Computed values

When unstrained CuMnSb (cubic half-Heusler, F-43m) is measured, the ordered moment is 3.9 μB (for Mn). Within PBE, CuMnSb (space group No. 119) (+2% equibiaxial strain in (001)) is found to have a N(E) within ~0.4 eV of EF of 0.372 states/eV per atom, a largest atomic spin magnetic moment of 3.962 μ_B, an E_strained − E_unstrained of 3.989 meV atom⁻¹ and a half-trace of the in-plane stress tensor (compression negative) of 1.877 GPa.
Co3NiFe8 (space group No. 221) was studied in PBEsol, where its N(E) within ~0.4 eV of EF equals 0.887 states/eV per atom, its spin polarisation in the vicinity of the Fermi level equals -53.39 %, its Voigt–Reuss–Hill shear modulus equals 22.30 GPa, its polycrystalline Young's modulus (Hill) equals 64.06 GPa, its elastic stiffness c11 equals 209.5 GPa and its elastic stiffness c12 equals 147.1 GPa.
Within r²SCAN, cubic spinel CuRh2O4 (remark: doubtful) is found to have a N(E) within ~0.4 eV of EF of 0.596 states/eV per atom and a spin polarisation in the vicinity of the Fermi level of -44.16 %.
B-phase VO2 (+1.6% equibiaxial strain in (001)) was studied in RPBE, where its N(E) within ~0.4 eV of EF equals 0.418 states/eV per atom, its spin polarisation in the vicinity of the Fermi level equals 96.55 % and its largest atomic spin magnetic moment equals 1.132 μ_B.
InSb-IV (space group Cmcm) (+1.6% uniaxial strain along [001]) was studied in PBE, where its N(E) within ~0.4 eV of EF equals 0.371 states/eV per atom.
Within r²SCAN, LuLaRu6Si4 (space group No. 191) (remark: doubtful) is found to have a N(E) within ~0.4 eV of EF of 0.765 states/eV per atom.
B2 MgSc (space group No. 221) was studied in PBEsol, where its N(E) within ~0.4 eV of EF equals 1.114 states/eV per atom.
Mg2CeCu9 (space group No. 194) (-1% equibiaxial strain in (11-20)) was studied in LDA, where its N(E) within ~0.4 eV of EF equals 0.866 states/eV per atom, its E_strained − E_unstrained equals 1.846 meV atom⁻¹ and its half-trace of the in-plane stress tensor (compression negative) equals -2.237 GPa.